DFT results

With DFT-PBEsol, we obtain for BaMnNiAs$_{2}$ (I$\bar{4}$m2) (uud state) (remark: doubtful) an energy relative to the solution from a ferromagnetic initial guess of 17.77 meV per Mn atom. Calculations on V$_{2}$CrFe (Fm$\bar{3}$m) (at the lattice parameters of V$_{2}$MoFe) with MACE-MPA-0 (machine-learned potential) yield a speed of sound (longitudinal, polycrystalline) of 6.071 km s⁻¹, a v$_{t}$ (polycrystal) of 3.467 km s⁻¹ and a Debye temperature derived from elastic moduli of 484.8 K. With rVV10, we obtain for C$_{9}$H$_{11}$ClN$_{2}$O (P$\bar{1}$) (at 0.5 gigapascals) (remark: doubtful) a conduction-band effective mass of 4.97 m₀. Calculations on Co$_{6}$Fe$_{3}$Al$_{2}$In (Immm) (uniaxially strained by -0.75% along [100]) with SevenNet-0 (machine-learned potential) yield a strain-induced change in total energy of 0.322 meV atom⁻¹ and a uniaxial stress σ (positive in tension) of -1.151 GPa. With MACE-MPA-0 (machine-learned potential), we obtain for Sr$_{4}$ZnSi$_{3}$ (Pmm2) a G$_{VRH}$ of 24.83 GPa, a Young's modulus (Voigt–Reuss–Hill average) of 61.69 GPa, a Poisson's ratio ν$_{H}$ in the Hill approximation of 0.242, a speed of sound (longitudinal, polycrystalline) of 4.485 km s⁻¹, a v$_{t}$ (polycrystal) of 2.615 km s⁻¹ and a Debye temperature derived from elastic moduli of 282.4 K. With BEEF-vdW, we obtain for Re$_{3}$HfS$_{4}$Te$_{4}$ (R3m) a density of states within about 0.4 eV of the Fermi energy of 0.459 states/eV per atom. With DFT-r2SCAN, we obtain for Ca$_{2}$BiInS$_{5}$ (Cmc2$_{1}$) a theoretical smallest direct gap of 2.237 eV. Calculations on CaLaIrPt (Amm2) with DFT-PBEsol yield a formation energy per atom of -0.69 eV per atom. Calculations on In$_{2}$Al$_{2}$BP$_{5}$ (Cm) with DFT (LDA) yield a theoretical smallest direct gap of 0.698 eV. Calculations on C$_{14}$H$_{24}$N$_{2}$NiO$_{15}$P$_{4}$ (C2/c) (at 0.5 gigapascals) with r²SCAN+rVV10 yield a cell length a of 18.57 Å, a b-axis length of 17.31 Å, a unit-cell parameter c of 7.105 Å, a volumetric mass density of 1.986 g/cm3, an avg. NN distance r$_{NN}$ of 1.171 Å and a d$_{min}$(N–first shell) of 1.331 Å. With DFT-r2SCAN, we obtain for Mg$_{3}$Pd$_{4}$Pb$_{2}$ (P$\bar{3}$m1) a formation energy per atom of -0.46 eV per atom. Calculations on the Rb-K-Zn-Pb compound Rb3KZn2Pb2 (Pm, No. 6) (biaxially strained by -2.25% in the (001) plane, cell otherwise fixed) with GLLB-SC yield a theoretical smallest direct gap of 1.201 eV. With TM, we obtain for Ga$_{2}$S$_{2}$Te (R$\bar{3}$m) (remark: doubtful: it includes the strain energy of another functional's geometry) a formation energy per atom of -0.46 eV per atom. With DFT-r2SCAN, we obtain for Sn$_{2}$MgO$_{3}$ (Pmn2$_{1}$) a cell length a of 3.330 Å, a b-axis length of 4.840 Å, a unit-cell parameter c of 14.25 Å, a volumetric mass density of 4.480 g/cm3, an avg. NN distance r$_{NN}$ of 1.992 Å and a d$_{min}$(Mg–first shell) of 1.908 Å. Calculations on YPd (Cmcm) with DFT-HSE06 yield a formation energy per atom of -1.06 eV per atom. As measured, YPd (phase not stated) has a formation enthalpy of -0.984 eV/atom (298 K, high temperature calorimetry). Calculations on half-Heusler ErNiBi with HISS yield a largest atomic spin magnetic moment of 3.020 μ_B. Calculations on K$_{6}$AsBi (P$\bar{6}$m2) (under biaxial strain of -1% in the (10$\bar{1}$0) plane) with WC yield a cell volume per atom of 39.8 Å³ per atom. With MEAM (force field), we obtain for Co$_{3}$Ni (I4/mmm) a G$_{VRH}$ of 92.33 GPa, a Young's modulus (Voigt–Reuss–Hill average) of 240.9 GPa, an elastic stiffness constant C$_{11}$ of 298.7 GPa, an elastic stiffness constant C$_{12}$ of 156.1 GPa, an elastic stiffness constant C$_{13}$ of 161.8 GPa and an elastic stiffness constant C$_{33}$ of 293.7 GPa. With PET-OMat-S (machine-learned potential), we obtain for TaNi$_{4}$Al$_{3}$ (P4/mmm) (remark: without LO-TO splitting) a highest Γ-point phonon frequency of 328 cm^-1. Calculations on ScSe3 (Cmcm) (+2.4% uniaxial strain along [010]) with r²SCAN+D3(BJ) yield a cell volume per atom of 21.4 Å³ per atom. With optPBE-vdW, we obtain for Sc$_{4}$RuPd$_{2}$Zn (R$\bar{3}$m) a cell volume per atom of 18.0 Å³ per atom. With MACE-MPA-0 (machine-learned potential), we obtain for LaScGeN$_{2}$O$_{2}$ (P3m1) a formation energy per atom of -1.76 eV per atom. Calculations on SbSe (Imm2) (under biaxial strain of -1.5% in the (010) plane) with HSE06+D3(BJ) yield a theoretical band-gap energy of 0.00 eV. Calculations on Ir$_{2}$Ni (P$\bar{3}$m1) ((11$\bar{2}$0) in-plane biaxial strain of +1.5%, no out-of-plane cell relaxation) with N12 yield a density of states within about 0.2 eV of the Fermi energy of 1.368 states/eV per atom, a Fermi velocity averaged over the Fermi surface of 3.752 10⁵ m/s, a strain-induced change in total energy of 12.42 meV atom⁻¹ and a mean in-plane stress σ$_{∥}$ (positive = tensile) of 10.02 GPa. Calculations on cubic tungsten trioxide (at 5 gigapascals) with DFT-HSE06 yield a cell volume per atom of 13.4 Å³ per atom. In experiments on WO3 (P21/c) at ambient pressure, the volume is 13.24 Å³/atom (diffraction). With DFT-r2SCAN, we obtain for AgAuAl (Fmm2) a cell volume per atom of 16.4 Å³ per atom. Calculations on CuFeBr$_{2}$I$_{2}$ (P1) (under biaxial strain of +2% in the (001) plane) with r²SCAN+rVV10 yield a largest atomic spin magnetic moment of 3.718 μ_B, a strain-induced change in total energy of 1.104 meV atom⁻¹ and a mean in-plane stress σ$_{∥}$ (positive = tensile) of 0.271 GPa. Calculations on MnF2 (I4/mmm) with HISS yield a magnetic moment of 0.00 Bohr magnetons per atom. With MACE-MPA-0 (machine-learned potential), we obtain for HZO (I4$_{1}$/a) (under biaxial strain of -1% in the (001) plane) a strain-induced change in total energy of 3.944 meV atom⁻¹ and a mean in-plane stress σ$_{∥}$ (positive = tensile) of -5.549 GPa. Calculations on RhNi5Cu4 (P4/mmm) with DFT-r2SCAN yield a magnetic moment of 0.31 Bohr magnetons per atom. With DFT-r2SCAN, we obtain for MgCePt2P2 (P-3m1) a cell volume per atom of 18.1 Å³ per atom. Calculations on Ta$_{2}$W$_{5}$ (R$\bar{3}$m) with DFT-PBEsol yield a lowest zone-center optical phonon frequency (negative if imaginary) of 135.7 cm^-1.